First-principles data

formula & space group & case & method & remark & result & experiment \\
\hline
hexagonal AgNiS$_{2}$ & P6$_{3}$/mmc & ε$_{biax}$ = +0.75% in the (0001) plane & PET-OMat-S (machine-learned potential) & - & E$_{strain}$ 0.696 meV/atom; mean in-plane stress (negative in compression) 0.823 GPa & - \\
layered perovskite Ca$_{3}$Ti$_{2}$O$_{7}$ & - & ε$_{biax}$ = +0.75% in the (001) plane & r2SCAN & - & maximum first-shell bond length around oxygen 1.991 Å; (001) out-of-plane strain -0.721 % & - \\
trigonal SbGa$_{3}$P$_{4}$ & P3m1 & - & PBEsol+D3(BJ) & - & density of states within about 0.2 eV of the Fermi energy 0.317 states/eV per atom & - \\
C20H16Br2 & P-1 & -1.5% biaxial strain in the (001) plane & HISS & doubtful & harmonic average of the effective mass of holes over crystal directions 6.136 m_0 & - \\
trigonal Mn$_{3}$Fe$_{2}$Ni & P3m1 & - & r2SCAN & - & total magnetic moment per atom 2.95 Bohr magnetons per atom & - \\
BaMg2LaFe & P4/mmm & Pmmm order & PBEsol & - & density of states within about 0.4 eV of the Fermi energy 0.894 states/eV per atom; total energy with respect to the P4/mmm-ordered phase -0.003 meV/atom & - \\
triclinic C$_{2}$H$_{7}$N$_{3}$O$_{2}$ & P$\bar{1}$ & (010) plane strained biaxially by +2.4%, remaining dimensions unchanged & r²SCAN+D3(BJ) & - & E$_{strain}$ 1.215 meV/atom; mean in-plane stress (negative in compression) 0.942 GPa & - \\
trigonal SrRuCoO$_{6}$ & P$\bar{3}$1m & - & MACE-MPA-0 (machine-learned potential) & - & Γ-point frequency of the computational cell's topmost phonon branch 559.9 cm^-1; total energy with respect to the P312-ordered phase 68.11 meV/atom & - \\
matlockite-type PbFBr & - & - & rVV10 & - & V/N 22.8 Å³/atom & volume = 22.10 Å³/atom (diffraction) \\
monoclinic MnAu$_{3}$In & P2$_{1}$/m & - & PBEsol & without LO-TO splitting & maximum zone-center phonon frequency (no LO-TO splitting) 176 cm^-1 & - \\
Ca2NiO3Br & P4/nmm & - & LDA & - & density of states within about 0.4 eV of the Fermi energy 0.337 states/eV per atom; spin polarization near the Fermi level 11.51 %; maximum site-projected spin moment 0.607 μ_B & - \\
orthorhombic Mn$_{3}$Co$_{4}$Ge & Fmmm & - & PBEsol & doubtful: it relaxed to a cell whose proportions differ from the given one's by over 8% & total magnetic moment per atom 1.62 Bohr magnetons per atom & - \\
hexagonal PtAu$_{5}$ & P$\bar{6}$2m & under uniaxial strain of -2% in the [1$\bar{1}$00] direction & PBEsol & - & density of states within about 0.2 eV of the Fermi energy 0.328 states/eV per atom; uniaxial stress (tension positive) -3.659 GPa & - \\
monoclinic AgAuCl$_{4}$ & C2/m & under uniaxial strain of +1.5% in the [001] direction & r²SCAN+D3(BJ) & - & V/N 25.7 Å³/atom & unstrained AgAuCl4 (C2/c): volume = 24.88 Å³/atom (diffraction) \\
hexagonal Ti$_{6}$RuTeSe & P$\bar{6}$ & - & PBEsol & - & density of states within about 0.2 eV of the Fermi energy 1.036 states/eV per atom & - \\
orthorhombic Ni$_{4}$B$_{3}$ & Pnma & pressurized to 3 GPa & SCAN & - & computed bandgap energy 0.00 eV & - \\
MgIr2Al2 & Pmmn & - & PBEsol & - & θ$_{D}$ from the mean sound velocity 320.7 K & - \\
tetragonal CsNa$_{2}$SbSe$_{4}$ & I$\bar{4}$2m & under uniaxial strain of +0.8% in the [100] direction & DD-r²SCANH & - & computed minimum direct band gap 3.446 eV & - \\
monoclinic TiNbSi$_{4}$ & C2/m & ε$_{biax}$ = -1.5% in the (001) plane & MS2 & - & computed bandgap energy 0.00 eV & - \\
trigonal MgMn$_{3}$Se$_{2}$Te$_{2}$ & P3m1 & - & PBEsol & - & total magnetic moment per atom 1.87 Bohr magnetons per atom & - \\
monoclinic RuAlO$_{4}$ & P2$_{1}$/c & - & PBEsol & doubtful & heat of formation -1.88 eV atom⁻¹ & - \\
RhNiP & P4/nmm & - & r2SCAN & - & bulk modulus K 238 GPa & - \\
MgAu2Ga & Fm-3m & - & LDA & - & V/N 16.3 Å³/atom & MgAu2Ga (P63/mmc): volume = 17.91 Å³/atom (297 K, diffraction) \\
monoclinic In$_{5}$Ga$_{3}$As$_{8}$ & C2/m & - & MACE-MPA-0 (machine-learned potential) & - & G$_{VRH}$ 29.12 GPa; isotropic Young's modulus in the Voigt–Reuss–Hill (VRH) scheme 76.34 GPa; Poisson's ratio (Voigt–Reuss–Hill average) 0.311; longitudinal acoustic velocity (polycrystalline average) 4.008 km s⁻¹; polycrystalline transverse sound velocity 2.099 km s⁻¹; θ$_{D}$ from the mean sound velocity 250.6 K & - \\